Calculated properties

Ti<sub>4</sub>RhPd in #123, -1% biaxial strain in the (001) plane | PET-OMat-S (machine-learned potential) | average volume per atom: 15.7 Å³ per atom
Hg2Ge2N3As in C2 | DFT-PBEsol | average volume per atom: 15.9 Å³ per atom
Ti2Ru2NiCuAl2 in P-4m2 | DFT-HSE06 | average volume per atom: 13.4 Å³ per atom
MgVSn in #129, at 4 GPa | HSE12s+SOC | average volume per atom: 18.6 Å³ per atom
V<sub>4</sub>Mo<sub>3</sub>W in #69 | DFT-r2SCAN | average volume per atom: 14.4 Å³ per atom
PdS<sub>2</sub>Cl<sub>6</sub> in #2, at 2 GPa | rVV10 (remark: doubtful: it relaxed to a cell whose proportions differ from the given one's by over 8%) | average volume per atom: 23.0 Å³ per atom
TaZr<sub>3</sub> in #25 | DFT-r2SCAN | average volume per atom: 21.8 Å³ per atom
SrPdP in I41md | SG4 | average volume per atom: 21.0 Å³ per atom
Zr<sub>2</sub>CN<sub>4</sub> in #164 | DFT-r2SCAN | average volume per atom: 12.6 Å³ per atom
In<sub>6</sub>PSb<sub>2</sub>As<sub>3</sub> in #5 | PET-MAD-S 1.6 (machine-learned potential) | average volume per atom: 29.9 Å³ per atom
AlSbSiS in #156 | optB86b-vdW | average volume per atom: 25.5 Å³ per atom
KTlPb<sub>2</sub>Cl<sub>6</sub> in #146 | DFT (LDA) (remark: doubtful: it relaxed to a cell whose proportions differ from the given one's by over 8%) | average volume per atom: 29.9 Å³ per atom
LaTaGe in #129 | optB86b-vdW | average volume per atom: 23.1 Å³ per atom
PdCuAl<sub>2</sub> in #123 | DFT-r2SCAN | average volume per atom: 13.6 Å³ per atom
gamma′-TiNi<sub>3</sub> | TPSS | average volume per atom: 11.4 Å³ per atom [lab value: TiNi3 (P63/mmc): volume 11.67 Å³/atom (diffraction)]
WAl<sub>2</sub> in #63, at 6 GPa | optB86b-vdW | average volume per atom: 14.6 Å³ per atom